First-principles data

formula, space group, system, experiment, method, volume per atom [Å^3/atom]
lanarkite-type Pb2MoO5, -, -, volume 16.98 Å³/atom (diffraction), r2SCAN, 17.5
Ta2NbCo9, P4/mmm, -1.5% uniaxial strain along [110], -, PBE, 11.9